Simulation summary

Q: What does MACE-MPA-0 (machine-learned potential) give for Ruddlesden–Popper Sr3Ti2O7 [I4/mmm] (-0.8% biaxial strain in the (001) plane)?
A: The average volume per atom is 13 Å³/atom.
Experiment gives unstrained Sr3Ti2O7 (I4/mmm) a volume of 12.92 Å³/atom (diffraction).

Task: estimate the PBEsol result for CsLiZnF6 [P312].
Answer: average volume per atom 16 Å³/atom

Task: estimate the PBEsol result for HgInNO [Pmc21].
Answer: average volume per atom 16 Å³/atom

Q: What does r2SCAN+SOC give for Ti3NiPd2Ge3 [Amm2] (uniaxial [100] strain of +3%)?
A: The average volume per atom is 15 Å³/atom.

Task: estimate the r2SCAN+rVV10 result for Al3Cu2 [I4/mmm] (under 4 GPa pressure).
Answer: average volume per atom 13 Å³/atom

Task: estimate the GFN1-xTB (tight binding) result for ordered GaP0.5As0.5 [P3m1] (-1% isotropic strain within the (0001) plane).
Answer: average volume per atom 23 Å³/atom

Task: estimate the PBEsol result for AgCuF6 [R-3].
Answer: average volume per atom 13 Å³/atom

Q: What does r²SCAN give for LiNbOsSi [F-43m]?
A: The average volume per atom is 14 Å³/atom.